Hg2GeO4 (Fddd): theory against experiment

Volume. Experiment gives 14.35 Å³/atom (diffraction). Calculations give 15.03 Å³/atom with PBE+D3(BJ), 14.99 Å³/atom with PET-OMat-S+D3(BJ) (machine-learned potential), 15.92 Å³/atom with PET-OMat-S (machine-learned potential), 14.33 Å³/atom with r2SCAN+rVV10, 15.17 Å³/atom with MACE-MPA-0+D3(BJ) (machine-learned potential), 14.72 Å³/atom with DFT (PBEsol), 14.83 Å³/atom with r2SCAN+U, 15.75 Å³/atom with HSE06 hybrid DFT, 14.83 Å³/atom with r2SCAN meta-GGA, 13.79 Å³/atom with DFT-LDA, 14.49 Å³/atom with r2SCAN+D3(BJ), 16.38 Å³/atom with DFT (PBE) and 14.03 Å³/atom with PET-OMAD-S+D3(BJ) (machine-learned potential).